First-principles data

## orthorhombic CuPt in Cmmm
GGA-PBEsol results
volume per atom: 13.3 Å3/atom

## Co4Al3Si in P4/mmm, at 10 GPa
LDA results
remark: doubtful
volume per atom: 10.3 Å3/atom

## trigonal Al2As3In4N3 in P3m1, P = 1.5 GPa
r²SCAN results
volume per atom: 19.3 Å3/atom

## Sc4RhCu2In in R-3m, at 4 GPa
PET-OMat-S (machine-learned potential) results
volume per atom: 17.8 Å3/atom

## Sb2Sc2Se3Te3 in R3m, -1% biaxial strain in the (0001) plane
HSE06+D3 results
volume per atom: 27.3 Å3/atom

## HfNbCS in P-6m2
MACE-MPA-0 (machine-learned potential) results
volume per atom: 14.4 Å3/atom

## tetragonal Ag2S4SnZn in I-42m
GGA-PBEsol results
volume per atom: 22.2 Å3/atom

## hexagonal Ga2Mo in P6222
r²SCAN results
volume per atom: 17.9 Å3/atom

## WInO4 in Cmmm, +2% uniaxial strain along [010]
MACE-MPA-0 (machine-learned potential) results
remark: doubtful: it relaxed to a cell whose proportions differ from the given one's by over 8%
volume per atom: 12.9 Å3/atom

## tetragonal Bi2O3 in P-421c
GGA-PBEsol results
volume per atom: 16.8 Å3/atom
lab value: volume = 16.91 Å³/atom (diffraction)

## BaSr2AlO4F in I4/mcm, -2.4% biaxial strain in the (110) plane
HSE results
volume per atom: 14.4 Å3/atom

## trigonal Pt2Se3Te3Ti in P31m
r²SCAN+D3(BJ) results
volume per atom: 24.8 Å3/atom

## tetragonal Nb8V in I4/mmm
PET-OMat-S (machine-learned potential) results
volume per atom: 17.8 Å3/atom

## Ag3Pd5 in Imm2
EAM (force field) results
volume per atom: 15.5 Å3/atom

## cubic AlIr2Ti in Fm-3m
HSE results
volume per atom: 14.2 Å3/atom

## trigonal F6MnNa2 in P-31m
PET-OMat-S (machine-learned potential) results
volume per atom: 13.1 Å3/atom

## tetragonal Cl4I2Rb2Sn in I4/mmm
GGA-PBEsol results
volume per atom: 33.5 Å3/atom

## monoclinic CaO8P2Si in C2/c
r²SCAN results
volume per atom: 11.0 Å3/atom

## rhombohedral AlFe3Mn2S8 in R-3m
r²SCAN results
volume per atom: 18.4 Å3/atom

## tetragonal Pd2Ta5 in I4/mmm, uniaxial strain ∥ [100]: +2.4%
PET-MAD-S 1.6 (machine-learned potential) results
volume per atom: 17.2 Å3/atom

## orthorhombic C4H10N2O4 in Pccn, under biaxial strain of +2% in the (010) plane
r²SCAN+D3(BJ)-ATM results
volume per atom: 8.6 Å3/atom
lab value: unstrained C4H10N2O4 (Pccn): volume = 8.60 Å³/atom (293 K, diffraction)

## Co2Ni2GeSi in P4/mmm
GGA-PBEsol results
volume per atom: 12.4 Å3/atom

## cubic FMg6NSi2 in Fm-3m, under biaxial strain of +1.6% in the (111) plane
LDA results
volume per atom: 15.3 Å3/atom

## Mg2Zn5S4Se3 in R3m
PET-MAD-S 1.6 (machine-learned potential) results
volume per atom: 21.8 Å3/atom